| Formula | Space group | System | Functional | Remark | Result | measured |
|---|---|---|---|---|---|---|
| Mo2GaC MAX phase | P63/mmc | -1% biaxial strain in the (0001) plane | DFT (LDA) | - | cell volume per atom 13 Å3/atom | - |
| Zr2AuCu | I4/mmm | - | DFT (LDA) | - | cell volume per atom 17 Å3/atom | - |
| Nb3CuAu2Zn6 | Cmmm | -3.6% uniaxial strain along [010], other dimensions held | CHGNet 0.3.0 (machine-learned potential) | without LO-TO splitting | highest phonon wavenumber at q = 0 (without LO–TO splitting) 205 1/cm | - |
| Pt3Ag2Cu | P-3m1 | -1% uniaxial strain along [11-20] | DFT-r2SCAN | without LO-TO splitting | highest phonon wavenumber at q = 0 (without LO–TO splitting) 236 1/cm | - |
| Be2Si2As3P | C2 | - | DFT-r2SCAN | - | calculated band gap 1.3 eV | - |
| SnC | P42/mnm | - | MS-PBEl | - | cell volume per atom 17 Å3/atom | - |
| SiP | P-3m1 | +0.5% biaxial strain in the (0001) plane | rev-vdW-DF2 | without LO-TO splitting | highest phonon wavenumber at q = 0 (without LO–TO splitting) 541 1/cm | unstrained SiP (Cmc21): highest zone-centre phonon = 554 cm⁻¹ (polarised Raman) |
| Sc3CoNi2 | P4/mmm | - | DFT (LDA) | - | mean density of states in a window of roughly ±0.4 eV centred on EF 0.685 states/eV per atom; highest spin moment of any atom 0.000 μB | - |
| Mg5Cu3 | Cmmm | on the lattice of Mg5Au3 | TM | - | mean density of states in a window of roughly ±0.2 eV centred on EF 0.314 states/eV per atom | - |
| Hg4At3Br5 | Cm | - | optB88-vdW | - | reciprocal of the direction-averaged inverse hole effective mass 0.739 m_0 | - |
| ordered Hf0.25Zr0.75O2 | P1 | - | DFT-r2SCAN | doubtful | reciprocal of the direction-averaged inverse hole effective mass 2.676 m_0 | - |
| 3R-TaSe2 | - | +4.5% shear strain between [1-100] and [11-20] | r2SCAN+D3(BJ) | - | mean density of states in a window of roughly ±0.2 eV centred on EF 0.751 states/eV per atom; mean magnitude of the group velocity on the Fermi surface 2.769 10⁵ m/s; energy relative to the unstrained structure 8.205 meV atom⁻¹; τ 2.604 GPa | - |
| ordered Al1.5Ga0.5Te3 | P1 | - | DFT-PBEsol | - | aggregate compressional wave velocity VP 3.164 km/s; isotropic aggregate VS 1.853 km/s; Debye temperature (elastic) 194.5 K | - |
| TeBiI | P3m1 | - | DFT (LDA) | - | calculated minimum direct energy gap 1.062 eV | TeBiI (P-3m1): band gap = 0.38 eV |
| YZr2Ni2 | I4/mmm | - | DFT-PBEsol | - | C33 131.2 GPa; C44 35.46 GPa; Poisson's ratio (Voigt–Reuss–Hill average) 0.343; aggregate compressional wave velocity VP 4.875 km/s; isotropic aggregate VS 2.383 km/s; Debye temperature (elastic) 296.4 K | - |
| moncheite (PtTe2) | - | +0.75% shear strain between [1-100] and [11-20] | PET-MAD-S 1.6 (machine-learned potential) | - | wavenumber of the lowest-lying optical phonon at the Brillouin zone centre (negative if imaginary) 103.2 1/cm | - |